DFT results

We ran r2SCAN on the (1 0 1) surface plane of As4SiSnZn2 in I-42m, No. 121 (top layer Sn, then As, from the bulk band edges) and found that its CBM depth below vacuum is 4.09 eV.
When the (0 0 1) surface plane of Cu2O3Sr in Cmmm, No. 65 (top layer half a layer of Sr, then Cu2O3, from the bulk band edges) is calculated with r2SCAN, the CBM depth below vacuum is 0.95 eV.
When the (1 0 2) surface plane of CuS2Sm in P2_1/c, No. 14 (top layer Cu, then Sm, from the bulk band edges) is calculated with HSE06 (remark: 4f levels left out), the CBM depth below vacuum is 3.11 eV.
We ran HSE06 on the (100) surface of pyrochlore Y2Ti2O7 in Fd-3m (ending in half a plane of Y2Ti2 over O, from the bulk band edges) and found that its CBM depth below vacuum is 2.96 eV.
We ran r2SCAN on the (001) surface of CdZnS2 in I-42d (ending in Zn (out of CdZn) over 2 S, from the bulk band edges) and found that its CBM depth below vacuum is 4.03 eV.
We ran r2SCAN+rVV10 on the (122) surface of ZnBeTe2 in Pmn21 (ending in Te over Zn2Be2Te2, from the bulk band edges) and found that its CBM depth below vacuum is 3.07 eV.
When the (131) surface of LiLa4CuO8 in Cmmm (ending in half a plane of O over 2 La, from the bulk band edges) is calculated with r2SCAN, the CBM depth below vacuum is 4.36 eV.
We ran r2SCAN on the (1 0 1) surface plane of F4LiSc in I4_1/a, No. 88 (top layer F, then Li, from the bulk band edges) and found that its CBM depth below vacuum is 2.66 eV.
We ran r2SCAN on the (0 0 1) surface plane of CaNi2O5 in Pmmn, No. 59 (top layer 2 O, then Ca and O, from the bulk band edges) and found that its CBM depth below vacuum is 5.89 eV.
We ran r2SCAN+rVV10 on the (111) surface of C12H8Hg2I4N6 in P-1 (ending in I (out of C2N2I) over I, Hg, 2 H, H, C2N2 (out of C2N2I) and CN, from the bulk band edges) and found that its CBM depth below vacuum is 5.51 eV.
We ran HSE06 on the (1 0 0) surface plane of F7H8N2Pa in P2_1/c, No. 14 (top layer H, then half a layer of H2F2 and N, from the bulk band edges) and found that its CBM depth below vacuum is 3.13 eV.
We ran HSE06 on the (1 0 0) surface plane of CoNa5O2S in P4/mmm, No. 123 (top layer Na2S, then Na3CoO2, from the bulk band edges) and found that its CBM depth below vacuum is 1.09 eV.
We ran HSE06 on the (0 0 1) surface plane of ordered In0.75Ga0.25N in Cm, No. 8 (top layer half a layer of In, then N, from the bulk band edges) and found that its CBM depth below vacuum is 4.31 eV.
When the (0 0 1) surface plane of CuGa4InSe8 in P-42m, No. 111 (top layer half a layer of Cu, then 2 Se, from the bulk band edges) is calculated with r2SCAN+rVV10, the CBM depth below vacuum is 4.58 eV.
We ran HSE06 on the (1 0 -1) surface plane of La2LiO6Sb in P2_1/c, No. 14 (top layer O, then O and O, from the bulk band edges) and found that its CBM depth below vacuum is 1.19 eV.
We ran HSE06 on the (0001) surface plane of tungstenite (S2W) in P6_3/mmc, No. 194 (top layer S, then W, from the bulk band edges) and found that its CBM depth below vacuum is 3.81 eV. In experiments on S2W (R3m), the electron affinity is 3.62 eV (film, 1 layer, inverse photoemission with UPS).
When the (0 1 0) surface plane of O9P3Pr in C222_1, No. 20 (top layer 2 O, then 2 P, from the bulk band edges) is calculated with r2SCAN (remark: 4f levels left out), the CBM depth below vacuum is 4.12 eV.
We ran HSE06 on the (0 0 1) surface plane of As4BeCdGe2 in I-4, No. 82 (top layer half a layer of CdGe, then 2 As, from the bulk band edges) and found that its CBM depth below vacuum is 3.46 eV.
When the (1 1 0) surface plane of ordered Cd0.5Zn0.5O in Pna2_1, No. 33 (top layer CdO, then CdO, from the bulk band edges) is calculated with r2SCAN, the CBM depth below vacuum is 5.09 eV.
We ran HSE06 on the (1 0 2) surface plane of BaFMnSb in P4/nmm, No. 129 (top layer MnF, then Sb, from the bulk band edges) and found that its CBM depth below vacuum is 2.36 eV.
When the (103) surface of Ba2SrO3 in Immm (ending in O over Ba2SrO, from the bulk band edges) is calculated with r2SCAN, the CBM depth below vacuum is 0.77 eV.
When the (1 0 2) surface plane of BaCuFS in P4/nmm, No. 129 (top layer CuF, then Ba, from the bulk band edges) is calculated with HSE06, the CBM depth below vacuum is 1.10 eV.
When the (0 0 1) surface plane of Ba2Bi2Ca2O in I4/mmm, No. 139 (top layer Ba, then Bi, from the bulk band edges) is calculated with HSE06, the CBM depth below vacuum is 2.05 eV.
When the (0 0 1) surface plane of Lu2O5Ti in Pnma, No. 62 (top layer O, then Lu, from the bulk band edges) is calculated with HSE06, the CBM depth below vacuum is 1.94 eV.